CaY₄GaS₄ in No. 87 / r2SCAN / volume: 22.6 Å³/atom
Al₂WO₆ in No. 136, interstitial Cu atom (Cuᵢ) / the study of a defect (r2SCAN, against HSE06's band edges) / defect's formation energy in mid-gap, under the growth that favours it: 1.54 eV / mid-gap cost of interstitial Cu from its element: 1.54 eV
ZnBe₃Se₃S in No. 31 / r2SCAN+rVV10 / volume: 17.6 Å³/atom
Mg₇Al₂W₄Mo₄N₁₈H₂ in No. 164 / r2SCAN+rVV10 / volume: 9.5 Å³/atom
Ni₂GeAs in No. 166 / r2SCAN+rVV10 / density: 7.23 g/cm³ / cohesive energy: 4.32 eV/atom / states at Fermi level: 0.39 per eV per atom
CaFe₁₅InSi₁₅O₄₈ in No. 1 / r2SCAN+U / bulk modulus: 89 GPa
La₃Al₅O₁₂ garnet / r2SCAN+U, at the ground state's structure / estimated depth of Ce³⁺'s 5d level below the conduction band: 0.23 eV
Cs3Al2H3F6 in P63/mmc, (0001) surface / band alignment in G0W0 (on r2SCAN's bands) / ionisation energy by G0W0 at the most stable face: 7.99 eV / electron affinity by G0W0 at the most stable face: -0.42 eV
K₃BiO₃ in No. 217 / HSE06 / formation energy: -1.35 eV/atom
SrIr4Zn8 in I4/mmm / r2SCAN / density: 11.06 g/cm³ / energy above competing phases: 15 meV/atom / cohesive energy: 3.56 eV/atom / states at Fermi level: 0.35 per eV per atom
half-Heusler TiIrAs in F-43m, (110) surface / r2SCAN / ionization potential: 4.26 eV
MgGaAlO₄ in No. 74, (001)-oriented surface / r2SCAN / surface energy: 1.42 J/m2
Ag₂Hg₄Ni₃F₃₀ in No. 2 / r2SCAN+rVV10 / volume: 12.6 Å³/atom
PrNiGa in No. 62, (201)-oriented surface, no spin / r2SCAN / surface energy: 1.17 J/m2
CaNi₃ZnC in No. 191 / r2SCAN / volume: 12.6 Å³/atom
Tl13Sb5O2 in P2/c / r2SCAN+rVV10 / volume: 27.9 Å³/atom
Ni₆GeB₂ in No. 71 / r2SCAN / density: 8.53 g/cm³ / energy above competing phases: 45 meV/atom / cohesive energy: 5.15 eV/atom / states at Fermi level: 0.55 per eV per atom
PtGa in P213, (110) surface / r2SCAN / work function: 4.80 eV
TlNi₂GeO₃(AsO₄) in No. 147 / r2SCAN+U+rVV10 / magnetic moment: 0.00 μB/atom
Pb₃UO₆ in No. 15 / PBEsol / density: 8.96 g/cm³ / energy above competing phases: 33 meV/atom
thallium indium disulfide (TlInS₂) in No. 15 / a search for surface states (r2SCAN) / calculated part of the gap that surface states fill: 0.00 eV / calculated reach of filled surface states into the gap: 0.00 eV / calculated reach of empty surface states into the gap: 0.00 eV
perovskite YGaO3 in Pnma / r2SCAN / bulk modulus: 201 GPa
SrHfN₂ in No. 33 / DD-RSH-CAM with spin-orbit coupling / calculated band gap: 3.60 eV
KNiCr₄S₈ in No. 12, (201̄)-oriented surface / r2SCAN / surface energy: 0.42 J/m2
Sb2O3 in Pnma / HSE06 / calculated least direct gap: 4.22 eV / calculated band gap with spin-orbit coupling: 4.09 eV [experimental value: Sb2O3 (Pccn): optical gap 3.32 eV (taking the transition as direct, at an unstated temperature, by diffuse reflectance, on a powder); Sb2O3 (phase not stated): band gap 4.2 eV]
KNaLa2V2O8 in P4mm / SCAN / calculated band gap: 0.91 eV
Ca6N2Te3 in R-3c / an optimally tuned hybrid (PBE-based, with a spin-orbit correction) / calculated excess of the least direct gap over the band gap, by the optimally tuned hybrid: 0.00 eV
Y₂SnSb in No. 166 / r2SCAN / density: 5.79 g/cm³ / energy above competing phases: 115 meV/atom / cohesive energy: 4.52 eV/atom / states at Fermi level: 0.48 per eV per atom
Bi₁₀MnTe₇ in No. 12 / r2SCAN+rVV10 / lead of parallel spins over the best other order: -16 meV per magnetic atom
Ca₁₅Eu(O₂)₁₆ in No. 139 / HSE06 / calculated band gap: 2.03 eV
Ba₃GaSe₅ in No. 2 / r2SCAN+rVV10 / density: 5.28 g/cm³ / energy above competing phases: 35 meV/atom / cohesive energy: 4.39 eV/atom
orthorhombic holmium manganite / r2SCAN+U / density: 7.94 g/cm³ / energy above competing phases: 12 meV/atom